According to r²SCAN+D3(BJ)-ATM, Cu3Ag3Sn2 in P4mm (-4.5% biaxial strain in the (001) plane) has a calculated bandgap of 0.00 eV.
At the PET-MAD-S 1.6 (machine-learned potential) level, Ga2SbBr in R-3m, no. 166 (remark: without LO-TO splitting) shows an ω_max(Γ) of 148 cm⁻¹.
According to PBEsol0, B2NP in Cmm2 (at 1 GPa) has a calculated bandgap of 1.79 eV.
According to Stillinger-Weber (force field), Cd3HgS2Se2 in Pmm2, no. 25 (remark: without LO-TO splitting) has an ω_max(Γ) of 361 cm⁻¹.
According to CHGNet 0.3.0 (machine-learned potential), Ba2Ti2Fe2As4O in I4/mmm, no. 139 (+1.2% equibiaxial strain in (001)) has an energy relative to the unstrained structure of 1.631 meV atom⁻¹ and a mean biaxial stress (tension positive) of 0.946 GPa.
At the GGA-PBEsol level, TiNbC2 in R-3m shows a DOS within ~0.2 eV of E_F of 0.311 states/eV per atom.
At the PET-OMat-S (machine-learned potential) level, GaB2Sb3 in P3m1 shows a formation energy per atom of 0.36 eV per atom.
At the PET-OMat-S (machine-learned potential) level, GeSi5C6 in P31m, no. 157 (+1% equibiaxial strain in (10-10)) shows a volume of 11.0 Å3/atom.
At the WC level, cubic LaTiO3 in Pm-3m (-1.2% biaxial strain in the (001) plane) shows a volume of 11.8 Å3/atom. When unstrained LaTiO3 (Pm-3m) is measured, the volume is 12.05 Å³/atom (diffraction).
At the r2SCAN meta-GGA level, InAl5N5Sb in P3m1, no. 156 shows a DOS within ~0.4 eV of E_F of 0.111 states/eV per atom.
At the GGA-PBE level, Pb2ZrTiO6 in P4mm shows a volume of 14.3 Å3/atom.
According to GGA-PBEsol, TiTa3NbC5 in R3m, no. 160 (-3% [0001] uniaxial strain) has an average Poisson strain of 0.814 %.
At the r2SCAN meta-GGA level, Sn2MnO4 in Fd-3m, no. 227 shows a net magnetic moment μ of 0.65 μ_B/atom.
According to GGA-PBEsol, Mg3SeTe2 in P3m1 (+1% biaxial strain in the (0001) plane) (remark: without LO-TO splitting) has an ω_max(Γ) of 297 cm⁻¹.
At the GGA-PBEsol level, RuAsP in Pmn2_1, no. 31 shows a formation energy per atom of -0.55 eV per atom.
At the GGA-PBE level, CsCl-type RbI in Pm-3m shows a formation energy per atom of -1.56 eV per atom. When RbI (Fm-3m) is measured, the formation enthalpy is -79 kcal/mol (298 K).
According to GGA-PBEsol, gamma-In2Se3 in P6_1, no. 169 has an a of 7.154 angstrom, a lattice parameter c of 19.44 angstrom, a density of 5.396 g cm⁻³ and a mean nearest-neighbour (NN) spacing of 2.589 angstrom. In the lab, In2Se3 (P61) shows a = 7.11, c = 19.3 Å (hexagonal). In the lab, In2Se3 (hexagonal) shows a density of 5.8 g/cm³ (298 K).
According to rev-vdW-DF2, Ge2SbGaTe5 in P3m1, no. 156 (+3% equibiaxial strain in (0001)) has an out-of-plane strain normal to (0001) of -3.705 %.
At the AM05 level, LiO in P4_2/mmc, no. 131 shows a DOS within ~0.2 eV of E_F of 0.400 states/eV per atom and an average electron speed at the Fermi level of 4.314 10⁵ m/s.
According to GGA-PBEsol, In4SbP3 in P-43m, no. 215 (+1.5% equibiaxial strain in (001)) has a volume of 27.9 Å3/atom.
According to r2SCAN meta-GGA, a 2D slab of ScAsSe2Te (same cell size and shape as ScSbSe2Te) (remark: doubtful) has an electron affinity χ of 5.56 eV.
According to PET-OMat-S (machine-learned potential), TaVO5 in I4mm, no. 107 (at a pressure of 8 GPa) has a volume of 16.6 Å3/atom. When TaVO5 (Pnma) at ambient pressure is measured, the volume is 16.19 Å³/atom (diffraction).
At the PET-MAD-S 1.6 (machine-learned potential) level, TiW2VSi4 in Pmm2, no. 25 (remark: doubtful: it relaxed to a cell whose proportions differ from the given one's by over 8%) shows a G_H of 82.44 GPa, an E_VRH of 211.9 GPa, a Poisson's ratio from the Hill-averaged bulk and shear moduli of 0.285, a v_L (polycrystal) of 5.806 km s⁻¹, a transverse wave speed c_T in a polycrystalline solid of 3.184 km s⁻¹ and a Debye temperature (elastic) of 430.7 K.
According to GGA-PBE, CaMnTe2 in C2/m, no. 12 has a net magnetic moment μ of 0.00 μ_B/atom.